[r2SCANh] Zn18Mg17SrSe18S18 (P3m1): volume = 23.1 Å³ per atom
[r²SCAN] zirconium tin antimonide Zr3Sn4Sb2 (C2): volume = 22.8 Å³ per atom
[r2SCAN+U] Li12Fe4SbO32H4P7 (P1): volume = 9.8 Å³ per atom
[r2SCAN+rVV10] Rb2Al2Sb3 (Pbca): volume = 34.0 Å³ per atom
[r2SCAN+rVV10] Si2ON2 (Cmc2_1): volume = 11.8 Å³ per atom; vs lab value: volume 11.76 Å³/atom (diffraction)
[r2SCAN+rVV10] lanthanum cobalt gallium oxide La2CoGaO6 (R-3): volume = 11.2 Å³ per atom
[r²SCAN] Ba-Pd-Cu compound Ba2PdCu (R3m): volume = 37.1 Å³ per atom
[r²SCAN] Cs2SiS3 (C2/m): volume = 33.7 Å³ per atom
[r2SCAN+rVV10] InSbSe (P-3m1): volume = 31.6 Å³ per atom
[r²SCAN] Ni7Cu3 (C2/m): volume = 10.7 Å³ per atom
[r²SCAN] FeSiB (C2/m): volume = 10.0 Å³ per atom
[r²SCAN] Sr-Ni-Zn compound SrNi2Zn (Pmma): volume = 18.4 Å³ per atom
[r2SCAN+rVV10] scandium zinc antimonide Sc5Zn2Sb (I4/mcm): volume = 20.9 Å³ per atom
[r2SCANh] zinc gallium sulfide Zn26GaS27 (F-43m): volume = 19.8 Å³ per atom
[r2SCAN0] Y16CoW7O48 (P1): volume = 12.8 Å³ per atom
[r²SCAN] TiTa63N64 (Fm-3m): volume = 10.7 Å³ per atom
[r²SCAN] magnesium boride MgB7 (Imma): volume = 7.9 Å³ per atom; vs lab value: volume 7.95 Å³/atom (293 K, diffraction)
[r²SCAN] Sn8MnZn7Cu16Se24S8 (P1): volume = 22.3 Å³ per atom
[r²SCAN] iron aluminum germanide Fe3Al3Ge2 (P-1): volume = 13.6 Å³ per atom
[HSE06+D3] N15S16F48P (Cm): volume = 16.1 Å³ per atom
[r2SCAN+rVV10] Rh-Pd-Bi compound RhPd2Bi (Pmma): volume = 16.5 Å³ per atom
[r2SCAN+rVV10] MgAg2SiS4 (I-42m): volume = 21.4 Å³ per atom
[r2SCANh] M'-TaLuO4 (P2/c): volume = 11.8 Å³ per atom; vs lab value: volume 11.92 Å³/atom (diffraction)
[r2SCAN+rVV10] Pd3Se4 (C2/m): volume = 19.4 Å³ per atom
[r²SCAN] Na-Sr-Ag compound Na3Sr9Ag2 (P-3m1): volume = 49.8 Å³ per atom
[r²SCAN] Pd-Sn compound Pd5Sn7 (C2): volume = 21.4 Å³ per atom
[r2SCAN+rVV10] TaTl3Se2S2 (P-42_1m): volume = 29.4 Å³ per atom
[GGA-PBEsol] Hf-V-Ga compound HfVGa (I4/mmm): volume = 16.3 Å³ per atom
[r2SCAN+D4] BiSbOS2 (P4/nmm): volume = 20.8 Å³ per atom
[r²SCAN] Dy-Cu-Sn compound Dy2Cu2Sn (P4/mbm): volume = 20.6 Å³ per atom
[r2SCANh] ordered Cd0.2Zn0.8Te (I-4): volume = 29.7 Å³ per atom
[HSE] fayalite (Fe2SiO4): volume = 11.0 Å³ per atom; vs lab value: volume 11.01 Å³/atom (diffraction)